DFT results

Calculations on a 2D sheet of rhombohedral HfSe2 (R-3m) (4 monolayers) with r2SCAN+D3(BJ) yield a theoretical min. direct gap of 1.764 eV. Measurements on bulk HfSe2 (1T, P-3m1) find a smallest direct gap of 2.02 eV (reflectivity).
Calculations on the (100) face of monoclinic Mn3NaO6 (C2/m) (9.4-Å-thick slab) with HISS yield a magnetic moment of 1.00 μ_B/atom.
Calculations on orthorhombic SnZn5Li6 (Immm) with AM05 (remark: doubtful: it relaxed to a cell whose proportions differ from the given one's by over 8%) yield a V/N of 14.4 Å³/atom.
Calculations on the (110) face of monoclinic Ni4La3Si2 (C2/m) (14.9-Å-thick slab) with DFT (PBEsol) yield a vacuum work function of 3.44 eV.
Calculations on the (10-11) surface of MnPt2Sn4 (R-3m) (11.1 Å film) with DFT (PBEsol) yield a magnetic moment of 0.53 μ_B/atom.
With r2SCAN meta-GGA, we obtain for Al substituting for Sn in Ti5Sn3 (P63/mcm) (1 in 12) a density of electronic states g(E) within roughly 0.4 eV on either side of the Fermi level of 0.812 states/eV per atom.
Calculations on a neutral Sb vacancy (site 5 of 6) in InAl5Sb6 (Pm) (24-atom cell) with DFT-LDA (remark: doubtful) yield a M_tot per cell of 0.000 μ_B and a largest local spin magnetic moment μ_spin of 0.000 μ_B.
With r2SCAN meta-GGA, we obtain for the (100) face of orthorhombic Pt5Rh (Cmmm) (7.8-Å-thick slab) a vacuum work function of 5.57 eV.